According to LDA, Hf3Zr3CoBi2 (P-62m) has a computed band-gap energy of 0.00 eV. According to r2SCAN+D4+SOC, monoclinic C₄H₉NO₄Se (Pc) has a computed band-gap energy of 4.18 eV. According to MS2, tetragonal W₅Rh (P4/mmm) (on the lattice of Cr5Rh) has a computed band-gap energy of 0.00 eV. At the r²SCAN level, monoclinic CrTi₃P₄ (P2/m) (remark: not the ground state) shows a computed band-gap energy of 0.00 eV. According to SOGGA, Ti3Cu4 (I4/mmm) (+1.5% uniaxial strain along [110]) has a computed band-gap energy of 0.00 eV. At the HSE06+D3(BJ) level, monoclinic C₆H₃F₃ (C2/c) (at 6 GPa) shows a computed band-gap energy of 5.23 eV. According to HSE, Ba3ZrTi2O9 (Pmm2) (at 1.5 GPa) has a computed band-gap energy of 3.59 eV. At the vdW-DF2 level, orthorhombic elemental sulfur (Cmcm) (at 4.5 GPa) shows a computed band-gap energy of 0.90 eV. When S (native sulfur, Fddd) at ambient pressure is measured, the band gap is 2.6 eV (approximate). At the GGA-PBEsol level, orthorhombic Ni₅Ge (Cmme) (no spin) shows a computed band-gap energy of 0.00 eV. According to PBEsol+D3, CuAu-type copper indium disulfide (-0.8% biaxial strain in the (001) plane) has a computed band-gap energy of 0.00 eV. In the lab, unstrained CuInS2 (chalcopyrite, I-42d) shows a band gap of 1.53 eV. At the HSE level, rhombohedral TiNb₃W₃Al (R3) (+0.75% uniaxial strain along [11-20]) shows a computed band-gap energy of 0.00 eV. At the r²SCAN level, Sc2NiGa (P4/mmm) shows a computed band-gap energy of 0.00 eV. At the HSE level, monoclinic SrPb₂SnTe₃S (Pm) shows a computed band-gap energy of 1.10 eV. At the LDA level, rhombohedral CBrAs (R3m) (-1.5% biaxial strain in the (0001) plane, other dimensions held) shows a computed band-gap energy of 2.12 eV. According to PBEsol+DMFT, rhombohedral LaCuSe₃ (R3̄c) has a computed band-gap energy of 0.00 eV. At the HSE12s level, monoclinic Ag₂HgSiSe₃Te (Cm) (-1.5% biaxial strain in the (010) plane) shows a computed band-gap energy of 0.91 eV. At the optB88-vdW level, monoclinic C₆H₉N₃S₂ (P2₁) (+3% biaxial strain in the (001) plane) shows a computed band-gap energy of 1.86 eV. At the HSE level, monoclinic Y₄SnSbS₂ (P2/m) (-0.8% biaxial strain in the (010) plane) shows a computed band-gap energy of 0.00 eV. At the r²SCAN level, monoclinic Ga₄SbAs₃ (Cm) (+3% uniaxial strain along [001], other dimensions held) shows a computed band-gap energy of 0.00 eV. Experimentally, GaAs0.75Sb0.25 (alloy, F-43m) has a band gap of 1.08 eV (film, 300 K, photoemission). According to TM, α-V₃S has a computed band-gap energy of 0.00 eV. According to HSE, Ta2Ru (P-3m1) has a computed band-gap energy of 0.00 eV. At the HSE level, Cd4HgSe2Te3 (R3m) (at 2 GPa) shows a computed band-gap energy of 0.82 eV. At the HSE06+D3 level, rhombohedral CClN (R3m) shows a computed band-gap energy of 7.43 eV. At the rev-vdW-DF2 level, trigonal Sb₃TeS₂ (P3̄m1) (remark: doubtful: the gap is so narrow that the bands may be crossed or inverted) shows a computed band-gap energy of 0.02 eV. According to optPBE-vdW, trigonal TiVMo₂N₄ (P3m1) (on the lattice of ZrVMo2N4) has a computed band-gap energy of 0.00 eV. According to rVV10, hexagonal aluminium monoselenide (P6₃mc) (on the lattice of GaSe) has a computed band-gap energy of 0.95 eV. At the HSE level, tetragonal WPd₈ (I4/mmm) shows a computed band-gap energy of 0.00 eV. According to HSE, cubic Cs₂LiScCl₆ (Fm3̄m) has a computed band-gap energy of 5.40 eV. According to HSE, ferroelectric orthorhombic hafnium(IV) oxide has a computed band-gap energy of 6.07 eV. As measured, HfO2 (phase not stated) has a band gap of 5.8 eV (approximate). According to BEEF-vdW, monoclinic sodium sulfhydrate (P2₁/m) (on the lattice of NaHSe) has a computed band-gap energy of 2.98 eV. According to vdW-DF, trigonal InAl₅N₅Sb (P3m1) has a computed band-gap energy of 0.00 eV. According to ωB97X, 1T-hafnium(IV) selenide (P3̄m1) has a computed band-gap energy of 5.32 eV. Measurements on HfSe2 (P-3m1) find a band gap of 1.24 eV (300 K, transmittance and thermoreflectance).